We ran DFT (PBEsol) on a neutral Pd monovacancy (V(Pd)) (10-fold site) in MnPd5Bi (P4/mmm) (cell size N_atoms = 28) and found that its D(E) averaged from about 0.4 eV below to about 0.4 eV above EF is 0.491 states/eV per atom, its spin polarisation in the vicinity of the Fermi level is 20.50 %, its total spin magnetic moment of the cell is 17.78 Bohr magnetons and its maximum site-projected spin moment is 3.986 Bohr magnetons.
When YScCSe (P-3m1) is calculated with v2-sregTM, the D(E) averaged from about 0.4 eV below to about 0.4 eV above EF is 0.093 states/eV per atom.
When a neutral Zn monovacancy (V(Zn)) (next to 1 Pt and 2 Zn) in Y2PtZn3 (Pmm2) (cell size N_atoms = 24) is calculated with HISS, the D(E) averaged from about 0.4 eV below to about 0.4 eV above EF is 0.512 states/eV per atom.
When an Ag dopant on a Pd site (Ag(Pd)) in delta-Pd2Al3 (P-3m1) (3.57% Ag substitution) is calculated with r2SCAN+rVV10, the D(E) averaged from about 0.4 eV below to about 0.4 eV above EF is 0.216 states/eV per atom.
We ran N12 on Fe8Al2Si (C2/m) and found that its D(E) averaged from about 0.4 eV below to about 0.4 eV above EF is 1.075 states/eV per atom, its spin polarisation in the vicinity of the Fermi level is 25.20 % and its maximum site-projected spin moment is 1.949 Bohr magnetons.
We ran r2SCAN meta-GGA on a Hf dopant on a Sc site (Hf(Sc)) (12-fold site) in Sc6ZnTe2 (P-62m) (sublattice concentration 1/18) and found that its D(E) averaged from about 0.4 eV below to about 0.4 eV above EF is 0.975 states/eV per atom.
When a neutral B monovacancy (v(B)) (site 2 of 2) in ScV3B8 (P6/mmm) (cell size N_atoms = 48) is calculated with r2SCAN+D3(BJ)-ATM, the D(E) averaged from about 0.4 eV below to about 0.4 eV above EF is 0.280 states/eV per atom.
When a P dopant on a N site (P(N)) (site 2 of 3) in Hf3Zr4N7 (R3) (sublattice concentration 1/14) is calculated with r2SCAN meta-GGA, the D(E) averaged from about 0.4 eV below to about 0.4 eV above EF is 0.333 states/eV per atom.
We ran DFT (PBEsol) on TiTa2W5 (I4/mmm) and found that its D(E) averaged from about 0.4 eV below to about 0.4 eV above EF is 0.815 states/eV per atom.
When W2RuNi (P4/mmm) is calculated with vdW-DF-C09, the D(E) averaged from about 0.4 eV below to about 0.4 eV above EF is 0.611 states/eV per atom.
We ran OFR2 on Ti substituting for Zr in ScZrPd6 (P4/mmm) (1 in 4) (remark: doubtful) and found that its D(E) averaged from about 0.4 eV below to about 0.4 eV above EF is 0.392 states/eV per atom.
We ran DFT-LDA on Co4N (Pm-3m) and found that its D(E) averaged from about 0.4 eV below to about 0.4 eV above EF is 1.339 states/eV per atom, its spin polarisation in the vicinity of the Fermi level is -65.27 % and its maximum site-projected spin moment is 1.865 Bohr magnetons. As measured, Co4N (Pm-3m) has an ordered moment of 1.43 μB (film, for Co, 300 K, XMCD).